Simulation summary

Q: What does r²SCAN+rVV10 give for Ca1 I2 Te3 Y3 (space group R3m)?
A: The B$_{0}$ is 32 GPa.

Task: estimate the linear response in r²SCAN result for Nb1 Ru2 Y2 (space group C2/c).
Answer: λ$_{e}$-ph 0.62

Task: estimate the r²SCAN+rVV10 result for MgCd3Ge2Te3Se3 (space group R3m).
Answer: B$_{0}$ 46 GPa

Q: What does r²SCAN give for Ba1 Ga2 Si4 (space group Fddd)?
A: The formation enthalpy is -0.23 eV per atom.

Q: What does r²SCAN give for Al8 Ca1 Ni2 (space group Pbam)?
A: The G is 65 GPa and the tensile modulus is 159 GPa.

Q: What does HSE06, intrinsic part, bands filled at 300 K give for Pb1 Si1 (space group F$\bar{4}$3m)?
A: The σ$_{SH}$ (HSE06) is -22 ħ/e S/cm and the HSE06 spin Hall conductivity with spin polarization parallel to the spin current is 0 ħ/e S/cm.

Q: What does r²SCAN give for La4 O13 Pb1 Si3 (space group P6$_{3}$)?
A: The V/N is 14.2 Å³ per atom.

Task: estimate the r²SCAN result for B3 Nb1 O13 Ti3 (space group R3).
Answer: electronic contribution to the dielectric constant 4.74, minimum optical phonon frequency at q = 0 143 cm⁻¹ and wavenumber of the highest vibrational mode at the Brillouin zone center with TO–LO splitting 1186 cm⁻¹

Q: What does r²SCANh give for KRhTe2 (space group R-3m)?
A: The magnetic moment per atom is 0.00 μB per atom.

Task: estimate the G0W0@r²SCAN result for BaB3N3F2 (space group P-3) (start: r²SCAN).
Answer: min. E$_{g}$^dir (G0W0, r2SCAN start) 7.08 eV and difference between the direct and fundamental band gaps (G0W0 from r2SCAN) 0.37 eV

Q: What does r²SCAN+rVV10 give for Al5 Mn4 Si3 (space group P4mm)?
A: The crystal density is 4.92 g/cm^3, the E$_{hull}$ (compound itself excluded from the hull) is 38 meV per atom, the E$_{coh}$ is 4.21 eV per atom and the electronic density of states at the Fermi level N(E$_{F}$) is 0.11 per eV per atom.

Task: estimate the r²SCAN+rVV10 result for Mg1 Te2 Zr1 (space group P6$_{3}$/mmc).
Answer: magnetic moment per atom 0.00 μB per atom

Q: What does HSE give for NaLiCa4Sb2O2 (space group P2/m)?
A: The calculated minimum vertical gap between the valence and conduction bands is 1.68 eV.

Q: What does phonons alone in r²SCAN, at 300 K give for Bi1 Ir3 Sn2 (space group P$\bar{6}$2m)?
A: The electron MFP at room temperature from r²SCAN is 16.5 nm.

Task: estimate the HSE result for O2 Sn1 (space group C2/m).
Answer: calculated band gap E$_{g}$ 2.97 eV
In experiments on O2 Sn1 (rutile, P42/mnm), the band gap is 3.7 eV (0 K).

Task: estimate the r²SCAN+rVV10 result for PF3·2HF (space group P1).
Answer: B$_{0}$ 11 GPa

Task: estimate the r²SCAN result for O2 Pb1 Th2 (space group P$\bar{3}$m1) (remark: the magnetic order is undecided).
Answer: magnetic moment per atom 0.17 μB per atom

Task: estimate the r²SCANh result for Ba2 Hg1 Mo1 O6 (space group I4/m).
Answer: electronic contribution to the dielectric constant 5.14, minimum optical phonon frequency at q = 0 46 cm⁻¹ and wavenumber of the highest vibrational mode at the Brillouin zone center with TO–LO splitting 798 cm⁻¹

Task: estimate the r²SCAN result for Pd2ZrIn (space group Fm-3m).
Answer: G 36 GPa and tensile modulus 101 GPa

Q: What does the Boltzmann equation for a metal (r²SCAN, scaled by Ziman's formula, with PBEsol's spin-orbit correction) give for ordered W$_{0.5}$Mo$_{0.5}$B$_{2}$ (space group Pmmn) (spin-orbit: if heavy)?
A: The phonon-limited electrical resistivity at 77 K from the Ziman formula is 1.17 μΩ cm.

Task: estimate the r²SCAN result for the (112) surface of CuBSe2 (space group P-4m2).
Answer: E$_{surf}$ 0.13 J m-2

Task: estimate the r²SCAN result for Al5 Nb1 (space group P6$_{3}$22).
Answer: G 53 GPa and tensile modulus 139 GPa

Q: What does Meep, on r²SCAN with the gap of HSE06 give for LiBa2GaP2Se (space group I-4m2)?
A: The wire-grid polarizer extinction ratio at 248 nm is 43.4 dB and the wire-grid transmittance T at λ = 248 nm is 40 %.

Q: What does HSE give for As4 Mg1 (space group P4$_{1}$2$_{1}$2)?
A: The calculated band gap E$_{g}$ is 1.45 eV.

Q: What does Boltzmann equation in r²SCAN give for K1 Sb1 Sn1 (space group P6$_{3}$mc) (temperature: 300)?
A: The lattice thermal conductivity (κ$_{xx}$ + κ$_{yy}$ + κ$_{zz}$)/3 at room temperature (r2SCAN, BTE) is 1.62 W/m-K, the κ$_{lat}$ along the lowest-conductivity axis (T = 300 K, BTE, r²SCAN) is 0.89 W/m-K, the lattice thermal conductivity anisotropy ratio κ$_{max}$/κ$_{min}$ at room temperature (BTE, r2SCAN) is 2.22, the mean fractional phonon linewidth at room temperature from r²SCAN Boltzmann transport calculations is 3.02 % and the proportion of κ$_{L}$ due to wave-like phonon tunnelling at room temperature (Boltzmann equation, r2SCAN) is 4.65 %.

Task: estimate the a learned potential, quasi-harmonic to first order, on a structure that the potential relaxed and DFT didn't result for Li13Cr3Mn2Si10HF10 (space group P4mm).
Answer: orientationally averaged coefficient of linear thermal expansion α at room temperature from a machine-learned interatomic potential 20.5 ppm/K, thermodynamic Grüneisen parameter at room temperature computed with a machine-learned interatomic potential 1.65, (∂P/∂T)_V at room temperature from a machine-learned interatomic potential 5.50 MPa/K, linear thermal expansion coefficient along the a axis at room temperature from a machine-learning potential 26.4 ppm/K, linear thermal expansivity parallel to b at room temperature (machine-learned force field) 26.4 ppm/K and thermal expansion coefficient along the c axis at room temperature from a machine-learned potential 8.9 ppm/K

Q: What does r²SCAN give for Al2 Mg15 N2 (space group P3m1)?
A: The formation enthalpy is -0.30 eV per atom.

Q: What does r²SCAN give for Cd5 Mg3 N1 Sb1 (space group P3m1)?
A: The crystal density is 6.70 g/cm^3, the E$_{hull}$ (compound itself excluded from the hull) is 50 meV per atom, the E$_{coh}$ is 2.11 eV per atom and the electronic density of states at the Fermi level N(E$_{F}$) is 0.15 per eV per atom.

Q: What does GGA-PBEsol give for Ca1 Nb1 Pd6 (space group Fm$\bar{3}$m)?
A: The V/N is 15.5 Å³ per atom.

Q: What does r²SCAN+D4 give for the (0001) surface of tungstenite (WS$_{2}$) (space group P6$_{3}$/mmc)?
A: The ionisation energy is 5.51 eV.
Experiment gives WS2 (R3m) an ionisation energy of 5.74 eV (film, 1 layer).

Q: What does r²SCAN+rVV10 give for rock-salt LaP (100) (space group Fm$\bar{3}$m)?
A: The E$_{surf}$ is 0.81 J m-2.

Task: estimate the r²SCAN result for Ba3 Ir1 O9 Sc2 (space group P$\bar{3}$m1) (remark: the magnetic order is undecided).
Answer: magnetic moment per atom 0.00 μB per atom